Calculated properties

α-quartz silicon dioxide (0001) surface, film thickness 5.5 Å by PBE0@PBE => computed band gap Eg 6.19 eV; vs experiment: bulk SiO2 (quartz, P3121): band gap = 9.0 eV (approximate)
γ-TaNO (001) surface, film thickness 12.8 Å by DFT-PBE => computed band gap Eg 1.65 eV; vs experiment: bulk TaNO (C2/m): optical gap = 2.15 eV (roughly, at an unstated temperature)
Zn2CdS2Se (I-4m2, tetragonal) by HSE06@PBE => computed band gap Eg 2.30 eV
CsCl-type GaIr (110) surface (Pm-3m, cubic), film thickness 10.8 Å by HSEsol => computed band gap Eg 0.00 eV
Sr2ZrTiO6 (strontium zirconium titanium oxide) (P4/mmm, tetragonal) by hybrid DFT (HSE06) => computed band gap Eg 3.81 eV
potassium phosphide (K3P) (P6_3/mmc, hexagonal) by DFT-PBE => computed band gap Eg 0.24 eV
Cd2SeTe (P3m1), (11-20) surface, 6.8 Å film by revPBE => computed band gap Eg 1.78 eV
CdCs2Se2O6 (R-3m, rhombohedral) by DFT (LDA) => computed band gap Eg 3.66 eV